Calculated properties

cubic Sc2O3 (Ia-3) by HSEsol → elastic modulus C33 303 GPa, elastic modulus C44 98.2 GPa, elastic modulus C66 98.2 GPa
A15 V3Si by rev-vdW-DF2 → elastic modulus C33 237 GPa, elastic modulus C44 66.8 GPa, elastic modulus C66 66.8 GPa; vs experimental value: C44 77.1 GPa (A15, single crystal, 77 K)
AlB2-type TiB2 (P6/mmm) by B3LYP → elastic modulus C33 465 GPa, elastic modulus C44 248 GPa, elastic modulus C66 291 GPa; vs experimental value: C33 454.5 GPa (single crystal, 300 K, rectangular parallelepiped resonance), C44 260 GPa (single crystal, dynamic resonance), C66 299 GPa (single crystal, 300 K, rectangular parallelepiped resonance)
hP12-WB2 (P6_3/mmc) by revTPSS → elastic modulus C33 730 GPa, elastic modulus C44 248 GPa, elastic modulus C66 234 GPa